First-principles data

Task: estimate the r²SCAN result for L12 PtCu3.
Answer: mean density of states in a window of roughly ±0.4 eV centred on EF 0.422 states/eV per atom

Q: What does PBEsol give for Co3 Ti1 (space group I4/mmm) (remark: doubtful)?
A: The volume is 11.1 Å³ per atom.
Measurements on Co3 Ti1 (Pm-3m) find a volume of 11.38 Å³/atom (diffraction).

Task: estimate the TASK result for Cd1 Mn1 Se2 (space group P-6m2) (4 + 4 superlattice) (remark: not the ground state).
Answer: net magnetization 1.25 μB/atom

Task: estimate the PBEsol result for Ga1 O4 P1 (space group I-4).
Answer: volume 15.1 Å³ per atom
As measured, Ga1 O4 P1 (P3121) has a volume of 12.74 Å³/atom (293 K, diffraction).

Q: What does r²SCAN give for Bi1 Cd2 In2 Sb1 Se2 (space group Pm) (1 + 1 superlattice)?
A: The average distance between Sb and its 4 nearest neighbours is 2.800 Å and the average distance between Bi and its 4 nearest neighbours is 2.850 Å.

Q: What does r²SCAN give for Ag1 Ga1 S1 Se1 (space group Pmm2) (3 + 3 superlattice)?
A: The volume is 23.1 Å³ per atom.

Task: estimate the PBEsol result for B3 C2 Gd2 (space group Cmmm).
Answer: unit-cell edge length a 3.383 Å, length of lattice vector b 13.65 Å, c lattice constant 3.665 Å, mass density 7.280 g/cm^3, average nearest-neighbor distance ⟨dNN⟩ 1.777 Å and average distance between Gd and its 10 nearest neighbours 2.652 Å

Q: What does HSE06 give for As2 Au3 Cs1 Rb2 (space group R-3m)?
A: The volume is 31.9 Å³ per atom.

Task: estimate the vdW-DF2 result for Hf1 Pt3 Zr2 (space group Immm).
Answer: mean density of states in a window of roughly ±0.4 eV centred on EF 0.734 states/eV per atom

Q: What does PBEsol give for Al1 Au1 Zn1 (space group P4/nmm) (1 + 1 superlattice)?
A: The volume is 18.0 Å³ per atom.

Q: What does HSE06 give for C1 Ca6 Mg2 N1 (space group P4/mmm) (1 + 1 superlattice)?
A: The volume is 26.4 Å³ per atom.

Q: What does HSE06 give for AlB2-type MgB2 (space group P6/mmm)?
A: The calculated bandgap is 0.00 eV.
Experiment gives it a band gap of 0 eV (a metal, no gap).

Task: estimate the DD-RSH-CAM result for Ca1 Mg2 Se3 (space group P-3m1).
Answer: calculated bandgap 3.49 eV

Task: estimate the LDA result for Mn1 Ni6 Pt1 (space group P4/mmm) (1 + 1 superlattice).
Answer: mean density of states in a window of roughly ±0.4 eV centred on EF 1.567 states/eV per atom, DOS spin polarization near EF -2.29 %, G_VRH 104.0 GPa, E_Hill 271.6 GPa, maximum local spin moment 2.612 Bohr magnetons and MAE per atom (> 0 for easy axis) -0.108 meV/atom

Q: What does r²SCAN give for Hg2 In1 Li1 S2 Se2 (space group P-4) (2 + 2 superlattice)?
A: The formation energy from the elements is -0.65 eV/atom.

Task: estimate the mBEEF result for Al1 Nb1 W2 (space group P4/mmm) (remark: doubtful: it includes the strain energy of another functional's geometry).
Answer: formation energy from the elements 0.07 eV/atom